KCrSe2 (#160); DFT (r2SCAN) (remark: the magnetic order is undecided); net spin moment 0.75 μB per atom [experimental value: KCrSe2 (R-3m): saturation moment per atom = 0.6825 μB (in a saturating field, 2 K, vibrating-sample magnetometry)]
LuAlO3 (R-3c); hybrid DFT (HSE06); calculated direct gap E_g^dir 6.96 eV; D_calc 8.40 g/cm^3; energy relative to the most stable decomposition products 69 meV/atom [experimental value: LuAlO3 (perovskite, Pnma): density = 8.34 g/cm³ (single crystal)]
MoPO4 (P4122); r2SCAN+U; formation energy -2.26 eV atom⁻¹
CsMnF5 (Immm); r2SCAN+U; site magnetic moment (max.) 2.44 μB; μ_0M_s 0.00 T; energy of the lowest non-ferromagnetic order relative to the ferromagnetic state -6 meV per magnetic atom